Calculated properties

* Sc$_2$CoPb (P4/mmm): HISS (remark: doubtful) density of states N(E) averaged over approximately E$_F$ ± 0.2 eV 0.448 states/eV per atom, highest spin magnetic moment among all atomic sites 1.681 Bohr magnetons
* Ir2Ni4Ga2C (P4/mmm): DFT (PBEsol) density of states N(E) averaged over approximately E$_F$ ± 0.2 eV 0.255 states/eV per atom
* Hf$_2$Ir$_3$CuSi$_4$ (P$\bar{4}$m2): OFR2 density of states N(E) averaged over approximately E$_F$ ± 0.2 eV 0.581 states/eV per atom
* Rb$_2$CuPo$_2$ (Ibam), +1.5% (001) biaxial strain: r2SCAN-L density of states N(E) averaged over approximately E$_F$ ± 0.2 eV 0.947 states/eV per atom
* MgHf2Pt4Zn (R-3m), +1.2% uniaxial strain along [0001]: r2SCAN meta-GGA density of states N(E) averaged over approximately E$_F$ ± 0.2 eV 0.464 states/eV per atom, energy difference ΔE with respect to the unstrained lattice 1.080 meV per atom, applied uniaxial stress (σ > 0 for tension) 1.590 GPa
* MnCo (Pm$\bar{3}$m): MS1 density of states N(E) averaged over approximately E$_F$ ± 0.2 eV 0.692 states/eV per atom, mean carrier speed at the Fermi energy 3.839 10⁵ m/s, spin polarisation near the Fermi level 79.78 %, highest spin magnetic moment among all atomic sites 3.012 Bohr magnetons
* Cu$_2$CrGeSe$_4$ (I$\bar{4}$2m), +3% (001) biaxial strain: BLYP density of states N(E) averaged over approximately E$_F$ ± 0.2 eV 0.346 states/eV per atom, spin polarisation near the Fermi level 78.37 %, highest spin magnetic moment among all atomic sites 3.816 Bohr magnetons
* NbO (Pm$\bar{3}$m), shear strain of +2.25% between the [001] and [110] directions: SCAN density of states N(E) averaged over approximately E$_F$ ± 0.2 eV 0.327 states/eV per atom, energy difference ΔE with respect to the unstrained lattice 2.279 meV per atom, shear stress component 2.642 GPa
* TiMn$_2$Ga$_5$ (I4/mmm): r2SCAN meta-GGA density of states N(E) averaged over approximately E$_F$ ± 0.2 eV 0.333 states/eV per atom, spin polarisation near the Fermi level -24.92 %, highest spin magnetic moment among all atomic sites 3.209 Bohr magnetons
* Ti$_3$W$_2$ (R$\bar{3}$m): SOGGA11 density of states N(E) averaged over approximately E$_F$ ± 0.2 eV 1.183 states/eV per atom
* Nb4Mo3Co2 (P-3m1): PBEsol+SOC density of states N(E) averaged over approximately E$_F$ ± 0.2 eV 1.033 states/eV per atom, highest spin magnetic moment among all atomic sites 1.075 Bohr magnetons, max. abs. orbital moment on a single atom 0.063 Bohr magnetons
* Zr$_5$S$_4$ (I4/m), at 10 GPa: DFT (PBEsol) density of states N(E) averaged over approximately E$_F$ ± 0.2 eV 0.605 states/eV per atom
* La$_3$Ru$_2$Ge$_3$ (C2/m), (010) biaxial strain, ε$_∥$ = +2%, ε$_⊥$ = 0: HSE06 hybrid DFT density of states N(E) averaged over approximately E$_F$ ± 0.2 eV 0.294 states/eV per atom, energy difference ΔE with respect to the unstrained lattice 8.252 meV per atom, direction-averaged in-plane stress σ$_{ip}$ (positive for tension) 2.712 GPa
* TiNbZn4 (F-43m), -1.5% biaxial strain in the (001) plane: DFT-LDA density of states N(E) averaged over approximately E$_F$ ± 0.2 eV 1.115 states/eV per atom
* RuNiCu5Al (Pmm2), at 8 GPa: DFT (PBEsol) density of states N(E) averaged over approximately E$_F$ ± 0.2 eV 0.729 states/eV per atom
* Cd$_2$Au$_2$AsSb (P3m1): TM density of states N(E) averaged over approximately E$_F$ ± 0.2 eV 0.310 states/eV per atom
* BeNi$_2$Si (P4/mmm): DFT (PBEsol) density of states N(E) averaged over approximately E$_F$ ± 0.2 eV 0.439 states/eV per atom, mean carrier speed at the Fermi energy 6.278 10⁵ m/s, Voigt–Reuss–Hill shear modulus 65.55 GPa, modulus of elasticity (Hill average) 177.7 GPa, elastic stiffness constant C$_{11}$ 226.7 GPa, elastic stiffness constant C$_{12}$ 201.8 GPa
* Hf$_2$TaS$_2$Se$_4$ (P3m1): MS1 density of states N(E) averaged over approximately E$_F$ ± 0.2 eV 0.291 states/eV per atom
* Ta$_2$MoSe$_4$Te$_2$ (P$\bar{6}$m2): HSE06 hybrid DFT density of states N(E) averaged over approximately E$_F$ ± 0.2 eV 0.437 states/eV per atom
* 1T-TiSe$_2$, +1.5% axial strain in the [1$\bar{1}$00] direction: DFT-LDA density of states N(E) averaged over approximately E$_F$ ± 0.2 eV 0.343 states/eV per atom, mean carrier speed at the Fermi energy 3.477 10⁵ m/s
* MoNi$_2$Ga (P4/mmm): DFT (PBEsol) density of states N(E) averaged over approximately E$_F$ ± 0.2 eV 0.803 states/eV per atom, mean carrier speed at the Fermi energy 3.798 10⁵ m/s, Voigt–Reuss–Hill shear modulus 90.66 GPa, modulus of elasticity (Hill average) 238.8 GPa, elastic stiffness constant C$_{11}$ 337.2 GPa, elastic stiffness constant C$_{12}$ 139.7 GPa
* C11b NbSi2 (I4/mmm), +6.75% shear strain between [100] and [001]: MGGAC density of states N(E) averaged over approximately E$_F$ ± 0.2 eV 0.289 states/eV per atom, mean carrier speed at the Fermi energy 7.274 10⁵ m/s
* CoNi (Pmma): HSE12 density of states N(E) averaged over approximately E$_F$ ± 0.2 eV 0.378 states/eV per atom, spin polarisation near the Fermi level -50.49 %, highest spin magnetic moment among all atomic sites 2.204 Bohr magnetons [measured: CoNi (alloy, Fm-3m): ordered moment 1.8 μB (for Co, neutron diffuse scattering)]
* Sr4GaSi3 (Pmm2): DFT-LDA density of states N(E) averaged over approximately E$_F$ ± 0.2 eV 0.368 states/eV per atom